According to PBEsol, CuAlSTe (space group I2₁2₁2₁, #24) has an electron effective mass m* of 0.18 m_e.
At the OFR2 level, TiPtCu₂ (space group P4/mmm, #123) (on the lattice of HfPtCu2) shows a density of states within about 0.2 eV of the Fermi energy of 0.974 states/eV per atom, a ⟨vF⟩ of 3.099 10⁵ m/s, a spin polarization near the Fermi level of 19.34 % and a maximum site-projected spin moment of 0.679 μB.
According to MACE-MPA-0 (machine-learned potential), ZrCoZn (space group Cmcm, #63) (-0.8% uniaxial strain along [001]) has a ΔE vs. the undeformed cell of 0.485 meV per atom and an applied uniaxial stress (σ > 0 for tension) of -1.267 GPa.
Experimentally, Sr2PbO4 (Pbam) has a volume of 15.47 Å³/atom (diffraction). According to r²SCAN+rVV10, strontium orthoplumbate (space group P2₁/m, #11) has a V/N of 18.3 A^3/atom.
According to PBEsol, Ba₂LaBiO₆ (space group Fm3̄m, #225) has a V/N of 17.0 A^3/atom.
According to rev-vdW-DF2, VNbCSn (space group P6̄m2, #187) has a density of states within about 0.2 eV of the Fermi energy of 0.595 states/eV per atom.
At the LDA level, Ru₅Pt₃ (space group Amm2, #38) (remark: doubtful: it includes the strain energy of another functional's geometry) shows an E_form of 0.08 eV atom⁻¹.
According to r2SCAN, CuNbO3 (space group C2/m) (-1.5% biaxial strain in the (100) plane) has a ΔE vs. the undeformed cell of 1.762 meV per atom and a mean in-plane stress (negative in compression) of -1.375 GPa.
According to PBEsol, CaMn2NP (space group Cmcm) has a V/N of 12.4 A^3/atom.
At the r2SCAN level, ZrRhPdAu (space group Pmmm, #47) shows a lattice constant a of 3.827 Å, a b-axis lattice constant of 4.020 Å, a lattice parameter c of 4.233 Å, a mass density of 12.69 g/cm3 and a mean nearest-neighbour (NN) spacing of 2.775 Å.
According to SevenNet-0 (machine-learned potential), ScInW₂N₆ (space group Pm, #6) (-3% biaxial strain in the (100) plane) has a minimum optical phonon frequency ω_min at the Γ point (imaginary modes negative) of 44.51 cm^-1.
At the HSE06 level, CdBeZn₂S₄ (space group P3m1, #156) (remark: without LO-TO splitting) shows a highest optical phonon frequency at Γ of 599 cm^-1.
According to LDA, In₇P₄As₃ (space group R3m, #160) has a V/N of 26.0 A^3/atom.
When unstrained Ag2ZnGeS4 (tetragonal, I-42m) is measured, the band gap is 2.5 eV. At the DD-r²SCANH level, kesterite Ag₂ZnGeS₄ (space group I4̄, #82) (on the lattice of Ag2ZnSiS4) shows a calculated Eg of 2.55 eV.
According to r²SCAN+rVV10, RuOF (space group P3m1, #156) has a mass density of 6.452 g/cm3, a mean nearest-neighbour (NN) spacing of 2.021 Å, a lattice constant a of 3.153 Å, a lattice parameter c of 4.068 Å and an avg. NN distance at the O site (3 neighbors) of 1.966 Å.
At the HSE06 level, Mo3TiV2C6 (space group P3m1) shows a calculated Eg of 0.00 eV.
At the PBEsol level, lithium indium sulfide (space group I4₁/amd, #141) shows an elastic stiffness coefficient c33 of 80.97 GPa, an elastic stiffness coefficient c44 of 34.29 GPa, a Poisson's ratio (Hill) of 0.223, a longitudinal sound velocity vl (polycrystalline) of 4.949 km s⁻¹, a transverse elastic wave velocity in the polycrystal of 2.955 km s⁻¹ and a Debye temperature derived from elastic moduli of 367.8 K.
According to r²SCAN+D3(BJ), ScBrI₂ (space group C2/m, #12) (at 3 GPa) (remark: without LO-TO splitting) has a highest optical phonon frequency at Γ of 281 cm^-1.
According to DD-PBE0, Y₂Sc₃In₂N₇ (space group R3m, #160) (-4.5% biaxial strain in the (0001) plane) has a calculated Eg of 0.99 eV.
At the r2SCAN level, Ca₂MnO₃ (space group Immm, #71) (on the lattice of Ca2CuO3) shows a magnetic moment of 0.58 μ_B/atom.
According to MS-B86bl, Ti₂GaAl (space group Fm3̄m, #225) (on the lattice of Sc2GaAl) has a magnetic moment of 0.44 μ_B/atom.
At the r2SCAN level, TaPtSi (space group P63mc) shows an E_form of -0.55 eV atom⁻¹.
According to HSE06, Hg₄Zn₃Se₂Te₅ (space group R3m, #160) has a V/N of 30.9 A^3/atom.
At the PBEsol+DMFT level, BaSr5Ni2O8 (space group C2) shows a largest persistent d-electron local moment in the paramagnet of 1.874 μB and a largest equal-time local magnetic moment of any d shell of 1.917 μB.